[DFT-PBEsol] CsRbI2 (P-3m1): atomic volume = 52.1 A^3/atom
[DFT-PBEsol] PbCdSSe (P3m1): atomic volume = 24.9 A^3/atom
[DFT-PBE] TaNbCN (Pmm2), (010) plane strained biaxially by +1.2%: atomic volume = 11.5 A^3/atom
[PBE+U] Bi4MnO8 (P63mc): atomic volume = 17.0 A^3/atom
[PBE+U] SeVO4F (C2/c): atomic volume = 13.8 A^3/atom
[DFT-r2SCAN] AgI (Cmcm): atomic volume = 29.0 A^3/atom; vs experiment: AgI (P6mm): volume 34.45 Å³/atom (diffraction)
[DFT-PBE] CdZnO2 (Pmc21), +1% uniaxial strain along [100]: atomic volume = 14.6 A^3/atom
[PET-OMat-S (machine-learned potential)] NbW2MoSi8 (Cmmm): atomic volume = 13.9 A^3/atom